1. Ga1 Ge1 Sb1 (P-3m1): PET-MAD-S 1.6 (machine-learned potential) elastic stiffness c44 24.15 GPa, Poisson's ratio ν_H in the Hill approximation 0.279, empirically estimated Vickers hardness 4.086 GPa, longitudinal wave velocity of the polycrystalline aggregate 4.051 km s⁻¹, transverse sound velocity v_t of the polycrystalline aggregate 2.243 km s⁻¹, Debye characteristic temperature from elastic data 247.4 K
2. YWN3 (R3c): PET-OMat-S (machine-learned potential) elastic stiffness c44 33.92 GPa, Poisson's ratio ν_H in the Hill approximation 0.366, longitudinal wave velocity of the polycrystalline aggregate 5.306 km s⁻¹, transverse sound velocity v_t of the polycrystalline aggregate 2.442 km s⁻¹, Debye characteristic temperature from elastic data 353.6 K
3. AgNi2VS4 (P-42m): MACE-MPA-0 (machine-learned potential) elastic stiffness c44 6.30 GPa, Poisson's ratio ν_H in the Hill approximation 0.319, longitudinal wave velocity of the polycrystalline aggregate 3.322 km s⁻¹, transverse sound velocity v_t of the polycrystalline aggregate 1.713 km s⁻¹, Debye characteristic temperature from elastic data 207.0 K
4. Sc4CAs2 (I4/mmm), on the lattice of Sc4CSb2: PET-OMat-S (machine-learned potential) elastic stiffness c44 28.89 GPa, Poisson's ratio ν_H in the Hill approximation 0.163, longitudinal wave velocity of the polycrystalline aggregate 4.871 km s⁻¹, transverse sound velocity v_t of the polycrystalline aggregate 3.091 km s⁻¹, Debye characteristic temperature from elastic data 366.2 K
5. C1 Co1 Fe2 La1 (P4/mmm): SevenNet-l3i5 (machine-learned potential) elastic stiffness c44 18.85 GPa, Poisson's ratio ν_H in the Hill approximation 0.412
6. Co7 Ni1 (P-6m2): MACE-MPA-0 (machine-learned potential) elastic stiffness c44 81.42 GPa, Poisson's ratio ν_H in the Hill approximation 0.296, longitudinal wave velocity of the polycrystalline aggregate 6.135 km s⁻¹, transverse sound velocity v_t of the polycrystalline aggregate 3.302 km s⁻¹, Debye characteristic temperature from elastic data 495.3 K
7. Al2 Cu1 Pt3 (P3m1), cell parameters taken from Ni3CuAl2: MACE-MPA-0 (machine-learned potential) elastic stiffness c44 115.2 GPa, Poisson's ratio ν_H in the Hill approximation 0.368, longitudinal wave velocity of the polycrystalline aggregate 6.313 km s⁻¹, transverse sound velocity v_t of the polycrystalline aggregate 2.884 km s⁻¹, Debye characteristic temperature from elastic data 420.7 K
8. Ba2 Ge1 O6 Zr1 (P4/mmm): SevenNet-0 (machine-learned potential) elastic stiffness c44 98.02 GPa, Poisson's ratio ν_H in the Hill approximation 0.250, longitudinal wave velocity of the polycrystalline aggregate 6.561 km s⁻¹, transverse sound velocity v_t of the polycrystalline aggregate 3.789 km s⁻¹, Debye characteristic temperature from elastic data 520.8 K
9. O1 P1 U1 (P4/nmm): PBEsol elastic stiffness c44 111.8 GPa, Poisson's ratio ν_H in the Hill approximation 0.274, longitudinal wave velocity of the polycrystalline aggregate 5.059 km s⁻¹, transverse sound velocity v_t of the polycrystalline aggregate 2.824 km s⁻¹, Debye characteristic temperature from elastic data 387.0 K
10. yttrium monosulfide (YS) (Fm-3m), cell parameters taken from LaS: PBEsol elastic stiffness c44 17.47 GPa, Poisson's ratio ν_H in the Hill approximation 0.245, longitudinal wave velocity of the polycrystalline aggregate 4.245 km s⁻¹, transverse sound velocity v_t of the polycrystalline aggregate 2.466 km s⁻¹, Debye characteristic temperature from elastic data 280.8 K; vs expt.: YS (Fm-3m): longitudinal speed of sound 5.79 km/s (from the elastic constants, on a single crystal), transverse speed of sound 3.18 km/s (from the elastic constants, on a single crystal); unstrained YS (Fm-3m): C44 30 GPa, Poisson's ratio 0.284 (single crystal, isotropic average of ultrasonic single-crystal elastic constants), Debye temperature 370 K (from elastic constants, calculated from measured sound velocities, sound velocity)
11. Al4 As1 P1 Sb2 (I-42m): PET-OMat-S (machine-learned potential) elastic stiffness c44 42.51 GPa, Poisson's ratio ν_H in the Hill approximation 0.270, empirically estimated Vickers hardness 4.865 GPa, longitudinal wave velocity of the polycrystalline aggregate 5.280 km s⁻¹, transverse sound velocity v_t of the polycrystalline aggregate 2.966 km s⁻¹, Debye characteristic temperature from elastic data 332.0 K
12. Cd1 F6 Ga1 In1 (P312): PET-MAD-S 1.6 (machine-learned potential) elastic stiffness c44 8.87 GPa, Poisson's ratio ν_H in the Hill approximation 0.385, longitudinal wave velocity of the polycrystalline aggregate 3.306 km s⁻¹, transverse sound velocity v_t of the polycrystalline aggregate 1.429 km s⁻¹, Debye characteristic temperature from elastic data 186.2 K